DFT results

formula & space group & case & method & remark & V/N [Å3/atom] & experimental value \\
\hline
monoclinic Hf2 N4 Nb1 Zr1 & P2/m, no. 10 & -2.4% (001) biaxial strain & SevenNet-0 (machine-learned potential) & - & 12 & - \\
tetragonal Ge1 S1 Sn1 Te1 & P4/mmm, no. 123 & P = 3 GPa & DFT (LDA) & - & 23 & - \\
diamond cubic Si & Fd3̄m, no. 227 & P = 3 GPa & DFT-PBE & - & 20 & Si (Fd-3m) at ambient pressure: volume = 20.02 Å³/atom (300 K, diffraction) \\
La2V2O7 & Fd-3m & - & PET-OMat-S (machine-learned potential) & - & 13 & - \\
cubic Au1 In2 Sb1 & F4̄3m, no. 216 & - & DFT-PBEsol & - & 23 & - \\
orthorhombic Mo1 Nb1 P4 Ta2 & Pmm2, no. 25 & - & DFT (r2SCAN) & - & 15 & - \\
fcc Fe & - & - & DFT (r2SCAN) & not the ground state; doubtful & 12 & volume = 11.89 Å³/atom (diffraction) \\
monoclinic Ge11 Sn5 & Pm, no. 6 & -0.8% (001) biaxial strain & DFT (r2SCAN) & - & 26 & - \\